Calculated properties

Formula & Space group & Case & Theory & Remark & Calculated energy band gap [eV] & observed \\
\hline
LiSbSe2 & P4/nmm & sheet, 2 layers & PBE+D3 & - & 0.0 & - \\
(0001) hexagonal Ni3Sn surface & - & 8.5 Å film & DFT (PBEsol) & - & 0.0 & bulk Ni3Sn (P63/mmc): band gap = 0 eV (metallic, no gap) \\
(11-20) In2GaAs3 surface & P3m1 & 8.4 Å film & DFT (r2SCAN) & - & 1.3 & - \\
In2SeS & Cm & sheet, 1 layer & HSE06@PBE & - & 2.5 & - \\
rutile SnO2 & P42/mnm & - & HSE06@PBE & - & 2.8 & band gap = 3.5 eV (rutile) \\
Sn2Ge2SeTe3 & Pm & - & HSE06@PBE & doubtful: the step to a band edge, which was taken from another method's bands, may not hold here & 0.4 & - \\
ordered Mg0.2Zn0.8S0.2Se0.8 & R3m & - & hybrid DFT (HSE06) & - & 2.6 & - \\
(1 1 0) Na2S surface & Fm-3m & 15.8 Å film & HSE06@PBE & - & 3.3 & - \\
(1 0 0) GaNO4 surface & I-4 & 6.8 Å film & HSE06@PBE & - & 4.5 & - \\
Sb2Te3 & Pnma & sheet, 1 layer & PBEsol+D3(BJ) & - & 0.7 & bulk Sb2Te3 (phase not stated): band gap = 0.3 eV (thermal gap, slowly crystallized samples; zero gap also reported) \\
(0 1 0) ordered Si0.5Ge0.5O2 surface & Cmmm & 15.5 Å film & HSE06@PBE & - & 3.8 & - \\
(11-20) ZnSnCTe surface & R3m & 3.8 Å film & DFT (PBEsol) & - & 0.7 & - \\
LaGaO3 & - & (100)-oriented film, about 8 Å thick & DFT (PBEsol) & - & 2.7 & - \\
RbLi2H3 & P-3m1 & - & hybrid DFT (HSE06) & doubtful: the cells may differ in a second way, such as a distortion that only some of them made, so their differences needn't come from the stated change & 3.5 & - \\
In3Ga2As3Sb2 & R3m & - & hybrid DFT (HSE06) & - & 0.0 & - \\
(0 0 1) Ta2NbSi6 surface & C222 & 13.2 Å film & vdW-DF-C09 & - & 0.0 & - \\
zinc-blende GaAs & F-43m & - & HSE06@PBE & - & 1.1 & band gap = 1.35 eV (cubic) \\
wurtzite ZnSe & P63mc & (10-10) surface, 7.0 Å film & HSE06+D3(BJ) & - & 2.9 & bulk ZnSe (wurtzite, P63mc): band gap = 2.8 eV (300 K, direct) \\
HfTe2 & P-3m1 & two-dimensional crystal, 3 layers & PW91 & - & 0.0 & - \\
AlIn3N4 & P-43m & - & HSEsol & - & 1.5 & - \\
ScGaInN3 & Pm & - & DFT (PBEsol) & doubtful & 0.6 & - \\
Sc2GaN3 & P-3m1 & - & DFT (PBE) & - & 0.8 & - \\
ordered SnPtS3.5Se0.5 & Cm & two-dimensional crystal, 2 layers & HSE06@PBE & - & 2.1 & - \\
SnSSe & P63mc & two-dimensional crystal, 1 layer & DFT (LDA) & - & 0.8 & SnSSe (alloy, P-3m1): band gap = 1.59 eV (nanostructure, diffuse reflectance) \\